Simulation summary

Formula & Symmetry & System & Functional & Calculated band gap [eV] & expt. \\
\hline
hexagonal In$_2$CN$_2$O$_2$ & P6$_3$/mmc & - & DD-RSH-CAM & 4.17 & - \\
tetragonal Sc$_4$P$_3$Se & I4/mmm & - & r2SCAN & 0.00 & - \\
cubic ScZrRuIr & F$\bar{4}$3m & - & MS-B86bl & 0.00 & - \\
Ca2Rh3Cd & R-3m & - & PBEsol+SOC & 0.00 & - \\
trigonal TiSnPtSe$_6$ & P312 & P = 6 GPa & optB86b-vdW & 0.00 & - \\
chalcopyrite CdSnAs2 & I-42d & +3% uniaxial strain along [110], other dimensions held & HISS & 0.48 & unstrained CdSnAs2 (I-42d): band gap 0.22 eV (polycrystal, 98% dense, thermal activation of high-temperature resistivity) \\
Cd4Co & I4/m & +2.25% biaxial strain in the (001) plane & HSE06 & 0.00 & - \\
rhombohedral cadmium(II) sulfide & R3m & - & DD-RSH-CAM & 2.69 & CdS (phase not stated): band gap 2.4 eV (direct, bulk) \\